First-principles data

[r²SCAN] Pt2Mg3Sr [P6/mmm]: bulk modulus B = 68 GPa
[r2SCAN+rVV10] Ga2Cu2Ca5As4S2 [R-3m], elements: metals (remark: another defect is cheaper): minimum anti-site pair energy = 2.58 eV
[r²SCAN] HfCdPbCaO6 [R3]: ρ = 7.63 g/cm^3, formation energy ΔE_cp relative to the most competing phases = 42 meV atom⁻¹, cohesive energy (E_coh) = 5.28 eV per atom
[r²SCAN] YHoLi2Te4 [P2/m]: G = 23 GPa, Young's modulus E = 58 GPa
[r²SCAN] Ti3O [Cmmm]: atomic volume = 13.3 A^3/atom [expt.: Ti3O (P-31c): volume 13.72 Å³/atom (diffraction)]
[a learned potential, on slabs that it relaxed and DFT didn't] KCa2La2Fe2TiSbO12 [P-1]: Wulff-averaged surface energy from slabs optimized by a machine learning interatomic potential without DFT relaxation = 0.44 J/m2, area fraction of the dominant facet family in the Wulff shape (MLIP-relaxed slabs, no DFT relaxation) = 76 %, equilibrium crystal shape (ECS) flatness (slabs relaxed by ML potential, not DFT) = 5.43, elongation of the Wulff construction from slabs optimized with a machine learning interatomic potential but not with DFT = 1.09, sphericity of the equilibrium crystal shape from slabs relaxed with a machine-learning potential rather than DFT = 0.57
[r²SCAN] LaRhSn [P-62m]: net magnetic moment μ = 0.00 μB per atom
[r²SCAN] Hf6La2BaN9 [C2/m]: ρ = 10.88 g/cm^3, formation energy ΔE_cp relative to the most competing phases = 34 meV atom⁻¹, cohesive energy (E_coh) = 6.82 eV per atom, density of states at the Fermi level = 0.29 per eV per atom
[r²SCAN] Li3PaS4 [P2/c]: enthalpy of formation = -1.70 eV per atom
[HSE06] ZnAl2GeAs4 [I-4]: calculated min. direct gap = 1.52 eV, calculated band gap with SOC = 1.23 eV
[rev-vdW-DF2] gudmundite (FeSbS): enthalpy of formation = -0.43 eV per atom
[r²SCAN] TiAl2La2SrO9 [P63/mmc]: net magnetic moment μ = 0.00 μB per atom
[r²SCAN] K2SbOF5 [P21/m]: atomic volume = 15.4 A^3/atom
[HSE06] celestine (SrSO4) [Pnma]: calculated min. direct gap = 8.16 eV
[r²SCAN] FeGe16Si6O48P (100) [C2]: IP = 6.45 eV
[HSE06, as a correction to r2SCAN] Ba2Sr2O7 (001) [P4/mmm] (remark: the crystal distorts in a learned potential): HSE06 E_vac − E_VBM at the most stable surface = 5.25 eV, HSE06 electron affinity = 1.86 eV
[r²SCAN] orthorhombic I titanium(IV) oxide (211): γ_surf = 0.96 J/m2 [expt.: TiO2 (brookite, Pbca): mean surface energy 1 J/m² (calorimetry)]
[r²SCAN] La4CuGaAs2F2 [P63/mmc]: bulk modulus B = 73 GPa
[r2SCAN+rVV10] Sn2CaN2 [R-3m]: bulk modulus B = 46 GPa
[PBEsol] Zr20Al6N15 [Amm2]: ρ = 6.43 g/cm^3, formation energy ΔE_cp relative to the most competing phases = 80 meV atom⁻¹, density of states at the Fermi level = 0.35 per eV per atom
[r2SCAN+rVV10] AsON [Pmn21]: G = 57 GPa, Young's modulus E = 143 GPa
[r²SCAN] dinickel boride (010) [Cmce], non-spin-polarized: γ_surf = 2.59 J/m2
[r²SCAN] BaCu3 [R-3m]: atomic volume = 21.4 A^3/atom
[r²SCAN] AuPdHf4 [Cmmm]: enthalpy of formation = -0.48 eV per atom
[r²SCAN] ReZnSiO2N2 [P-4m2]: electronic contribution to the dielectric constant from r2SCAN = 5.79
[r2SCAN+rVV10] GaIn7S8 (10-2) [Pm]: γ_surf = 0.70 J/m2
[r²SCAN] BiAl2Mn3 [P4/nmm]: enthalpy of formation = -0.12 eV per atom
[r²SCAN] CrIn37MgLiN40 [Pm]: ρ = 6.58 g/cm^3, cohesive energy (E_coh) = 3.70 eV per atom
[r2SCAN+rVV10] Na12CaO7 [R-3], (11-20) surface: semi-local DFT ionization potential (IP) = 2.90 eV, electron affinity at the semilocal level = 0.74 eV
[r²SCAN] trippkeite (copper(II) metaarsenite): atomic volume = 14.9 A^3/atom [expt.: volume 14.69 Å³/atom (diffraction)]
[optB86b-vdW] dibarium nitride [R-3m]: enthalpy of formation = -0.60 eV per atom
[r2SCANh] Sn12Cd7Mg5As24 [C2]: atomic volume = 27.8 A^3/atom